Computed values

## orthorhombic FeNi3B2 (space group Fmm2, No. 42)
r2SCAN results
maximum local magnetic moment: 2.55 Bohr magnetons
magnetization: 0.68 T
Fermi-level spin polarization magnitude: 48 %
magnetic energy difference ΔE = E_other − E_FM (lowest-energy other order): 0.0 meV per magnetic atom

## tetragonal VFe2Al5 (space group I4/mmm, No. 139)
r2SCAN results
remark: the magnetic order is undecided
maximum local magnetic moment: 2.39 Bohr magnetons
magnetization: 0.00 T
Fermi-level spin polarization magnitude: 0.0 %
magnetic energy difference ΔE = E_other − E_FM (lowest-energy other order): -2 meV per magnetic atom

## hexagonal discandium carbide (Sc2C) (space group P6_3mc, No. 186)
r2SCAN+rVV10 results
maximum local magnetic moment: 0.06 Bohr magnetons
magnetization: 0.00 T
Fermi-level spin polarization magnitude: 30 %
magnetic energy difference ΔE = E_other − E_FM (lowest-energy other order): 14 meV per magnetic atom

## tetragonal Cs2CrH5 (space group P4/mmm, No. 123)
r2SCAN results
maximum local magnetic moment: 2.23 Bohr magnetons
magnetization: 0.00 T
magnetic energy difference ΔE = E_other − E_FM (lowest-energy other order): -45 meV per magnetic atom

## cubic Fe6InGaH2 (space group Fm-3m, No. 225)
r2SCAN results
maximum local magnetic moment: 2.46 Bohr magnetons
magnetization: 1.64 T
Fermi-level spin polarization magnitude: 3 %
magnetic energy difference ΔE = E_other − E_FM (lowest-energy other order): 148 meV per magnetic atom

## CsNaVSe3 (space group Cmcm)
r2SCAN+rVV10 results
remark: the magnetic order is undecided
maximum local magnetic moment: 1.11 Bohr magnetons
magnetization: 0.07 T
magnetic energy difference ΔE = E_other − E_FM (lowest-energy other order): 0.0 meV per magnetic atom

## cubic Ru2FeSn (space group Fm-3m, No. 225)
r2SCAN results
maximum local magnetic moment: 3.35 Bohr magnetons
magnetization: 0.86 T
Fermi-level spin polarization magnitude: 8 %
magnetic energy difference ΔE = E_other − E_FM (lowest-energy other order): 45 meV per magnetic atom
lab value: ordered moment 3.16 μB (for Fe, at 15 K, by neutron diffraction, on a powder), saturation moment per atom 0.825 μB (Heusler, 77 K, in a field of 7 kOe)

## orthorhombic BaMnCuP2 (space group Cmme, No. 67)
r2SCAN results
maximum local magnetic moment: 3.28 Bohr magnetons
magnetization: 0.00 T
Fermi-level spin polarization magnitude: 0.0 %
magnetic energy difference ΔE = E_other − E_FM (lowest-energy other order): -93.6 meV per magnetic atom

## trigonal Li2Cu5S5 (space group P3m1, No. 156)
r2SCAN results
maximum local magnetic moment: 0.13 Bohr magnetons
magnetization: 0.03 T
Fermi-level spin polarization magnitude: 19 %

## orthorhombic EuBi2 (space group Cmcm, No. 63)
r2SCAN results
maximum local magnetic moment: 6.88 Bohr magnetons
magnetization: 0.00 T
Fermi-level spin polarization magnitude: 0.0 %
magnetic energy difference ΔE = E_other − E_FM (lowest-energy other order): -10 meV per magnetic atom

## rhombohedral LaCoO2 (space group R-3m, No. 166)
PBE results
maximum local magnetic moment: 1.68 Bohr magnetons
magnetization: 0.00 T
magnetic energy difference ΔE = E_other − E_FM (lowest-energy other order): -5 meV per magnetic atom

## tetragonal Hf8MnPd3 (space group P4/mmm, No. 123)
r2SCAN results
remark: the magnetic order is undecided
maximum local magnetic moment: 3.81 Bohr magnetons
magnetization: 0.00 T
Fermi-level spin polarization magnitude: 0.0 %
magnetic energy difference ΔE = E_other − E_FM (lowest-energy other order): -3 meV per magnetic atom

## monoclinic LiCuMn2N2 (space group Pm, No. 6)
r2SCAN results
maximum local magnetic moment: 2.79 Bohr magnetons
magnetization: 0.00 T
Fermi-level spin polarization magnitude: 0.0 %

## orthorhombic sodium tetrachlorocobaltate(II) (Na2CoCl4) (space group Pnma, No. 62)
r2SCAN+rVV10 results
remark: the magnetic order is undecided
maximum local magnetic moment: 2.50 Bohr magnetons
magnetization: 0.00 T
magnetic energy difference ΔE = E_other − E_FM (lowest-energy other order): 0.0 meV per magnetic atom

## hexagonal YZr3S6 (space group P6_322, No. 182)
PBE results
maximum local magnetic moment: 0.33 Bohr magnetons
magnetization: 0.11 T
Fermi-level spin polarization magnitude: 13 %
magnetic energy difference ΔE = E_other − E_FM (lowest-energy other order): 5 meV per magnetic atom

## Cr2O3 (space group Immm)
r2SCAN+U results
maximum local magnetic moment: 2.43 Bohr magnetons
magnetization: 0.00 T
magnetic energy difference ΔE = E_other − E_FM (lowest-energy other order): -62 meV per magnetic atom
lab value: Cr2O3 (corundum, R-3c): ordered moment 2.8 μB (for Cr, neutron diffraction)

## Mn3Pb2 (space group Ibam)
r2SCAN results
remark: the magnetic order is undecided
maximum local magnetic moment: 4.08 Bohr magnetons
magnetization: 0.00 T
Fermi-level spin polarization magnitude: 0.0 %
magnetic energy difference ΔE = E_other − E_FM (lowest-energy other order): -73 meV per magnetic atom

## monoclinic MnWI5 (space group C2/m, No. 12)
r2SCAN+U+rVV10 results
maximum local magnetic moment: 4.53 Bohr magnetons
magnetization: 0.00 T
magnetic energy difference ΔE = E_other − E_FM (lowest-energy other order): -94 meV per magnetic atom

## monoclinic Na2CrTe2 (space group C2/m, No. 12)
r2SCAN+rVV10 results
maximum local magnetic moment: 3.54 Bohr magnetons
magnetization: 0.00 T
magnetic energy difference ΔE = E_other − E_FM (lowest-energy other order): -31 meV per magnetic atom

## TlFeO2 (space group P1)
r2SCAN results
maximum local magnetic moment: 3.49 Bohr magnetons
magnetization: 0.00 T
magnetic energy difference ΔE = E_other − E_FM (lowest-energy other order): -341 meV per magnetic atom

## Ag3FeCl6 (space group R3)
r2SCAN+rVV10 results
maximum local magnetic moment: 3.91 Bohr magnetons
magnetization: 0.00 T
magnetic energy difference ΔE = E_other − E_FM (lowest-energy other order): -19.2 meV per magnetic atom

## Sr2FeReO6 (space group I4/m)
r2SCAN results
maximum local magnetic moment: 3.73 Bohr magnetons
magnetization: 0.29 T
Fermi-level spin polarization magnitude: 100 %
magnetic energy difference ΔE = E_other − E_FM (lowest-energy other order): 69 meV per magnetic atom
lab value: saturation moment per atom 0.27 μB (double perovskite, 4.2 K)

## CsCl-type NdCd
r2SCAN results
remark: 4f moments left out
maximum local magnetic moment: 0.23 Bohr magnetons
magnetization: 0.11 T
Fermi-level spin polarization magnitude: 36 %
magnetic energy difference ΔE = E_other − E_FM (lowest-energy other order): 20 meV per magnetic atom

## tetragonal CaFeO2 (space group P-42_1m, No. 113)
r2SCAN+U results
maximum local magnetic moment: 3.35 Bohr magnetons
magnetization: 0.00 T
magnetic energy difference ΔE = E_other − E_FM (lowest-energy other order): -92 meV per magnetic atom

## monoclinic La10Pb5I2 (space group Cm, No. 8)
r2SCAN results
maximum local magnetic moment: 0.47 Bohr magnetons
magnetization: 0.11 T
Fermi-level spin polarization magnitude: 17 %
magnetic energy difference ΔE = E_other − E_FM (lowest-energy other order): 37 meV per magnetic atom

## hexagonal Tm6PtSi2 (space group P-62m, No. 189)
r2SCAN results
remark: 4f moments left out
maximum local magnetic moment: 0.17 Bohr magnetons
magnetization: 0.14 T
Fermi-level spin polarization magnitude: 82 %
magnetic energy difference ΔE = E_other − E_FM (lowest-energy other order): 29.3 meV per magnetic atom

## cubic Li6PdI8 (space group Fm-3m, No. 225)
r2SCAN results
maximum local magnetic moment: 0.98 Bohr magnetons
magnetization: 0.00 T
magnetic energy difference ΔE = E_other − E_FM (lowest-energy other order): -40 meV per magnetic atom

## rhombohedral MgCoFe4O8 (space group R3m, No. 160)
r2SCAN+U results
maximum local magnetic moment: 3.95 Bohr magnetons
magnetization: 0.55 T
magnetic energy difference ΔE = E_other − E_FM (lowest-energy other order): -159 meV per magnetic atom

## cubic MoFe2Co2Be18 (space group Fd-3m, No. 227)
r2SCAN results
maximum local magnetic moment: 2.54 Bohr magnetons
magnetization: 0.00 T
Fermi-level spin polarization magnitude: 0.0 %
magnetic energy difference ΔE = E_other − E_FM (lowest-energy other order): -169.1 meV per magnetic atom

## orthorhombic CrNiAs (space group Pnma, No. 62)
PBE results
maximum local magnetic moment: 2.75 Bohr magnetons
magnetization: 0.87 T
Fermi-level spin polarization magnitude: 63 %
magnetic energy difference ΔE = E_other − E_FM (lowest-energy other order): 73 meV per magnetic atom
lab value: CrNiAs (P-62m): ordered moment 1.25 μB (powder, for Cr, neutron diffraction), saturation moment per atom 0.3713 μB (powder, 4.2 K, SQUID magnetometry)

## Ca2FeReO6 (space group P21/c)
PBE results
maximum local magnetic moment: 3.43 Bohr magnetons
magnetization: 0.30 T
Fermi-level spin polarization magnitude: 100 %
magnetic energy difference ΔE = E_other − E_FM (lowest-energy other order): 34 meV per magnetic atom
lab value: ordered moment 4.2 μB (monoclinic double perovskite, low-temperature phase 2, for Fe, 2 K, neutron powder diffraction), saturation moment per atom 0.312 μB (polycrystal, 4 K, extraction magnetometry at 30 T)

## tetragonal CsMnCrSe2 (space group P4_2/mmc, No. 131)
r2SCAN results
maximum local magnetic moment: 4.03 Bohr magnetons
magnetization: 0.00 T
magnetic energy difference ΔE = E_other − E_FM (lowest-energy other order): -543 meV per magnetic atom